## AuRhF6 (space group R-3)
r2SCAN results
maximum local magnetic moment: 0.82 μ_B
J_s: 0.22 T
magnetic energy difference ΔE = E_other − E_FM (lowest-energy other order): 35 meV per magnetic atom

## Ca2CuN2 (space group I4/mmm)
r2SCAN results
remark: the magnetic order is undecided
maximum local magnetic moment: 0.27 μ_B
J_s: 0.15 T
absolute value of the spin polarization at E_F: 80 %
magnetic energy difference ΔE = E_other − E_FM (lowest-energy other order): 3 meV per magnetic atom

## triclinic Br1 Cl1 Gd1 I1 (space group P-1, no. 2)
r2SCAN+D4 results
maximum local magnetic moment: 6.95 μ_B
J_s: 0.00 T
magnetic energy difference ΔE = E_other − E_FM (lowest-energy other order): -2 meV per magnetic atom

## tetragonal Cu2 Gd2 In1 (space group P4/mbm, no. 127)
r2SCAN results
maximum local magnetic moment: 7.17 μ_B
J_s: 1.65 T
absolute value of the spin polarization at E_F: 4 %
magnetic energy difference ΔE = E_other − E_FM (lowest-energy other order): 18 meV per magnetic atom
experiment: ordered moment 7 μB (for Gd, 2 K, saturation magnetisation per Gd)

## rhombohedral Ge2 Nb2 Ru5 Ti1 (space group R-3m, no. 166)
r2SCAN results
maximum local magnetic moment: 0.29 μ_B
J_s: 0.06 T
absolute value of the spin polarization at E_F: 52 %
magnetic energy difference ΔE = E_other − E_FM (lowest-energy other order): 4 meV per magnetic atom

## orthorhombic Ba2 Fe1 Mn1 O6 (space group Amm2, no. 38)
r2SCAN+U results
maximum local magnetic moment: 3.27 μ_B
J_s: 0.00 T
magnetic energy difference ΔE = E_other − E_FM (lowest-energy other order): -8 meV per magnetic atom

## monoclinic Cu1 Fe3 Pd2 Sb3 (space group Pm, no. 6)
r2SCAN results
maximum local magnetic moment: 3.06 μ_B
J_s: 0.25 T
absolute value of the spin polarization at E_F: 5 %
magnetic energy difference ΔE = E_other − E_FM (lowest-energy other order): -46 meV per magnetic atom

## tetragonal Ge1 Pa1 Pt3 (space group P4mm, no. 99)
r2SCAN results
remark: the magnetic order is undecided
maximum local magnetic moment: 0.21 μ_B
J_s: 0.03 T
absolute value of the spin polarization at E_F: 7 %
magnetic energy difference ΔE = E_other − E_FM (lowest-energy other order): 2 meV per magnetic atom

## PaOS (space group P4/nmm)
PBE results
maximum local magnetic moment: 0.51 μ_B
J_s: 0.16 T
absolute value of the spin polarization at E_F: 71 %
magnetic energy difference ΔE = E_other − E_FM (lowest-energy other order): 3 meV per magnetic atom

## Gd2Pt6H (space group R3m)
r2SCAN results
maximum local magnetic moment: 7.01 μ_B
J_s: 1.13 T

## tetragonal Ca2 Cu1 N2 Ni1 (space group P42/mnm, no. 136)
r2SCAN results
maximum local magnetic moment: 0.64 μ_B
J_s: 0.13 T
absolute value of the spin polarization at E_F: 100 %
magnetic energy difference ΔE = E_other − E_FM (lowest-energy other order): 9 meV per magnetic atom

## cubic Mg1 Ni6 Sb1 (space group Fm-3m, no. 225)
r2SCAN results
maximum local magnetic moment: 0.25 μ_B
J_s: 0.15 T
absolute value of the spin polarization at E_F: 49 %
magnetic energy difference ΔE = E_other − E_FM (lowest-energy other order): 11 meV per magnetic atom

## orthorhombic Cu4 Th1 Y2 (space group Imm2, no. 44)
r2SCAN results
maximum local magnetic moment: 0.09 μ_B
J_s: 0.04 T
absolute value of the spin polarization at E_F: 1 %
magnetic energy difference ΔE = E_other − E_FM (lowest-energy other order): 5 meV per magnetic atom

## orthorhombic Cs2 Gd1 Na3 O4 (space group Ibam, no. 72)
r2SCAN results
remark: the magnetic order is undecided
maximum local magnetic moment: 6.80 μ_B
J_s: 0.40 T
magnetic energy difference ΔE = E_other − E_FM (lowest-energy other order): 0.0 meV per magnetic atom

## tetragonal europium diselenide (space group P4/nmm, no. 129)
r2SCAN results
maximum local magnetic moment: 6.53 μ_B
J_s: 1.00 T
absolute value of the spin polarization at E_F: 89 %
magnetic energy difference ΔE = E_other − E_FM (lowest-energy other order): 8 meV per magnetic atom
experiment: EuSe2 (tetragonal, I4/mcm): saturation moment per atom 2.333 μB (single crystal, in a saturating field, 2 K, isothermal magnetisation)

## tetragonal Ce1 Co2 Ge1 Si1 (space group I4mm, no. 107)
r2SCAN results
maximum local magnetic moment: 0.88 μ_B
J_s: 0.10 T
absolute value of the spin polarization at E_F: 5 %

## tetragonal Cs1 Ni2 S2 (space group I4/mmm, no. 139)
PBE results
maximum local magnetic moment: 0.61 μ_B
J_s: 0.00 T
absolute value of the spin polarization at E_F: 0.0 %
magnetic energy difference ΔE = E_other − E_FM (lowest-energy other order): 0.0 meV per magnetic atom

## tetragonal Bi1 Hf2 (space group I4/mmm, no. 139)
r2SCAN+rVV10 results
maximum local magnetic moment: 0.13 μ_B
J_s: 0.07 T
absolute value of the spin polarization at E_F: 20 %
magnetic energy difference ΔE = E_other − E_FM (lowest-energy other order): 3 meV per magnetic atom

## VS (space group Pmmn)
r2SCAN+rVV10 results
maximum local magnetic moment: 2.31 μ_B
J_s: 0.00 T
magnetic energy difference ΔE = E_other − E_FM (lowest-energy other order): -263 meV per magnetic atom

## rhombohedral La1 S2 U1 (space group R-3m, no. 166)
r2SCAN results
maximum local magnetic moment: 2.51 μ_B
J_s: 0.37 T
absolute value of the spin polarization at E_F: 13 %
magnetic energy difference ΔE = E_other − E_FM (lowest-energy other order): 10 meV per magnetic atom

## monoclinic B1 Pd9 (space group Cm, no. 8)
r2SCAN results
remark: the magnetic order is undecided
maximum local magnetic moment: 0.25 μ_B
J_s: 0.09 T
absolute value of the spin polarization at E_F: 52 %
magnetic energy difference ΔE = E_other − E_FM (lowest-energy other order): 3 meV per magnetic atom

## triclinic Cs5 Gd1 O4 (space group P-1, no. 2)
r2SCAN results
remark: the magnetic order is undecided
maximum local magnetic moment: 6.80 μ_B
J_s: 0.29 T
magnetic energy difference ΔE = E_other − E_FM (lowest-energy other order): 0.0 meV per magnetic atom

## tetragonal La1 Sb1 Sc1 (space group P4/nmm, no. 129)
r2SCAN+rVV10 results
maximum local magnetic moment: 0.27 μ_B
J_s: 0.01 T
absolute value of the spin polarization at E_F: 37 %

## orthorhombic Nb1 Ta1 Ti2 (space group Immm, no. 71)
r2SCAN+rVV10 results
maximum local magnetic moment: 0.75 μ_B
J_s: 0.35 T
absolute value of the spin polarization at E_F: 23 %
magnetic energy difference ΔE = E_other − E_FM (lowest-energy other order): 4 meV per magnetic atom

## tetragonal Pd2 Tl1 Tm5 (space group P4/mmm, no. 123)
r2SCAN results
remark: 4f moments left out
maximum local magnetic moment: 0.29 μ_B
J_s: 0.00 T
absolute value of the spin polarization at E_F: 0.0 %
magnetic energy difference ΔE = E_other − E_FM (lowest-energy other order): -8 meV per magnetic atom

## tetragonal B1 Co5 Si2 (space group I4/mcm, no. 140)
r2SCAN results
maximum local magnetic moment: 1.44 μ_B
J_s: 0.76 T
absolute value of the spin polarization at E_F: 35 %

## trigonal Ba1 Fe4 O7 (space group P312, no. 149)
r2SCAN+U results
maximum local magnetic moment: 3.99 μ_B
J_s: 0.00 T
magnetic energy difference ΔE = E_other − E_FM (lowest-energy other order): -281 meV per magnetic atom

## NpOCl (space group P4/nmm)
r2SCAN results
maximum local magnetic moment: 3.37 μ_B
J_s: 0.00 T
magnetic energy difference ΔE = E_other − E_FM (lowest-energy other order): -9 meV per magnetic atom

## rhombohedral Al2 Be3 Fe1 (space group R-3m, no. 166)
r2SCAN results
maximum local magnetic moment: 0.54 μ_B
J_s: 0.08 T
absolute value of the spin polarization at E_F: 8 %
magnetic energy difference ΔE = E_other − E_FM (lowest-energy other order): 6 meV per magnetic atom

## Co4Zn3Ge3 (space group C222)
r2SCAN results
maximum local magnetic moment: 1.58 μ_B
J_s: 0.09 T
absolute value of the spin polarization at E_F: 16 %

## VMoO5 (space group Cm)
r2SCAN+U results
remark: the magnetic order is undecided
maximum local magnetic moment: 0.34 μ_B
J_s: 0.13 T
magnetic energy difference ΔE = E_other − E_FM (lowest-energy other order): 0.0 meV per magnetic atom
experiment: VMoO5 (P4/n): ordered moment 0.41 μB (for V, 2 K, neutron powder diffraction)

## trigonal Br1 Cl1 Mn1 (space group P3m1, no. 156)
r2SCAN+rVV10 results
maximum local magnetic moment: 4.44 μ_B
J_s: 0.00 T
magnetic energy difference ΔE = E_other − E_FM (lowest-energy other order): -4 meV per magnetic atom